{"formula": "Ag4SiGeSeS5", "sg": "Cm", "xc": "HSE06", "calculated bandgap energy [eV]": 1.07}
{"formula": "P2 Sc1 Zr1", "sg": "R-3m", "xc": "LAK", "E_form [eV atom⁻¹]": -1.53}
{"formula": "Al2 In1 N5 Sc2", "sg": "I4mm", "xc": "LDA", "reciprocal of the direction-averaged inverse hole effective mass [m_0]": 0.523}
{"formula": "Al1 Ge1 P1", "sg": "P3m1", "xc": "PET-MAD-S 1.6 (machine-learned potential)", "polycrystalline shear modulus in the Voigt-Reuss-Hill approximation [GPa]": 43.49, "E_Hill [GPa]": 109.3, "C11 [GPa]": 140.3, "C12 [GPa]": 47.10, "C13 [GPa]": 35.73, "C33 [GPa]": 154.7}
{"formula": "In2Se5", "sg": "I4/m", "xc": "PET-OMAD-S (machine-learned potential)", "remark": "without LO-TO splitting", "maximum zone-center phonon frequency (no LO-TO splitting) [cm-1]": 235}
{"formula": "K2Ag2ThS4", "sg": "C2/m", "case": "+1.6% uniaxial strain along [100]", "xc": "PBEsol", "minimum optical phonon frequency ω_min at the Γ point (imaginary modes negative) [cm-1]": 61.23}
{"formula": "Ca2BeN2", "sg": "I4/mmm", "case": "on the lattice of Sr2BeN2", "xc": "TASK", "calculated smallest valence-to-conduction band gap at the same k-point [eV]": 2.307}
{"formula": "Ag1 Cd1 Zr6", "sg": "Pm-3", "xc": "MACE-MPA-0 (machine-learned potential)", "K_0 [GPa]": 97}
{"formula": "N6 Ti2 W3 Zr1", "sg": "P4/mmm", "xc": "r2SCAN", "average volume per atom [Å3/atom]": 10.2}
{"formula": "Ag2ZrCl6", "sg": "R-3", "case": "-1% biaxial strain in the (0001) plane", "xc": "rVV10", "minimum optical phonon frequency ω_min at the Γ point (imaginary modes negative) [cm-1]": 29.83}
{"formula": "Pd1 Ti5", "sg": "Cmmm", "xc": "r2SCAN", "electronic DOS in a window of about ±0.2 eV centered on the Fermi energy [states/eV per atom]": 1.237}
{"formula": "Ga2 N4 Sn1 Zn1", "sg": "I-4", "xc": "PET-OMAD-S (machine-learned potential)", "polycrystalline shear modulus in the Voigt-Reuss-Hill approximation [GPa]": 80.94, "E_Hill [GPa]": 207.9, "C11 [GPa]": 227.2, "C12 [GPa]": 130.6, "C13 [GPa]": 127.5, "C33 [GPa]": 221.0}
{"formula": "KCd2AlS4", "sg": "I-42m", "xc": "r2SCAN+rVV10+SOC", "average volume per atom [Å3/atom]": 23.8}
{"formula": "Ca2ThTe2S2", "sg": "Cmmm", "xc": "HSE06", "calculated bandgap energy [eV]": 1.36}
{"formula": "Al1 F9 Sc2", "sg": "P-3m1", "xc": "r2SCAN+D3(BJ)-ATM", "E_form [eV atom⁻¹]": -4.13}
{"formula": "Ag1 S1 Se1 Y1", "sg": "R3m", "xc": "r2SCAN", "reciprocal of the direction-averaged inverse hole effective mass [m_0]": 0.358}
{"formula": "Co1 Ir1 Rh1 W1", "sg": "I-4m2", "xc": "PBEsol", "calculated bandgap energy [eV]": 0.00}
{"formula": "Mg3N2", "sg": "P-3m1", "xc": "DSH", "calculated bandgap energy [eV]": 3.24, "measured": "Mg3N2 (Ia-3): band gap = 2.8 eV"}
{"formula": "Ir2 Ti1", "sg": "Cmmm", "xc": "PET-OMat-S (machine-learned potential)", "remark": "without LO-TO splitting", "maximum zone-center phonon frequency (no LO-TO splitting) [cm-1]": 292}
{"formula": "NbSi2", "sg": "Cmcm", "case": "+2.4% biaxial strain in the (001) plane", "xc": "MACE-MPA-0 (machine-learned potential)", "average volume per atom [Å3/atom]": 15.2, "measured": "unstrained NbSi2 (P6222): volume = 14.60 Å³/atom (diffraction)"}
{"formula": "Au2 Ca1 Se2", "sg": "P-3m1", "xc": "r2SCAN+SOC", "E_form [eV atom⁻¹]": -0.73}
{"formula": "MgSnPSb", "sg": "I212121", "xc": "PET-OMAD-S (machine-learned potential)", "polycrystalline shear modulus in the Voigt-Reuss-Hill approximation [GPa]": 18.02, "E_Hill [GPa]": 47.60, "ν (Hill average)": 0.321, "v_L (polycrystal) [km s⁻¹]": 4.014, "transverse sound velocity v_t of the polycrystalline aggregate [km s⁻¹]": 2.062, "Θ_D (elastic) [K]": 223.9}
{"formula": "In2 Ni3 Sn1", "sg": "P6/mmm", "xc": "r2SCAN", "average volume per atom [Å3/atom]": 17.0}
{"formula": "manganese disulfide (MnS2)", "sg": "R-3m", "xc": "optB86b-vdW", "net spin moment [Bohr magnetons per atom]": 0.93}